{"formula": "calcite-type zinc carbonate", "expt.": "bulk modulus = 124 GPa (compression equation of state)", "xc": "r2SCAN+rVV10", "compression modulus [GPa]": 142}
{"formula": "inverse spinel iron orthotitanate", "sg": "No. 74", "expt.": "Fe2TiO4 (spinel, Fd-3m): bulk modulus = 147 GPa", "xc": "vdW-DF3-opt2", "compression modulus [GPa]": 171}
{"formula": "cubic diamond (carbon)", "expt.": "bulk modulus = 443 GPa (diamond, polycrystal, CVD diamond)", "xc": "PET-OMat, Reuss's bound at 300 K, on a structure that the potential relaxed and DFT didn't", "compression modulus [GPa]": 411}
{"formula": "wolframite-type magnesium tungstate", "expt.": "bulk modulus = 160 GPa (wolframite, powder, high-pressure x-ray diffraction)", "xc": "RPBE, under hydrostatic pressure", "compression modulus [GPa]": 116}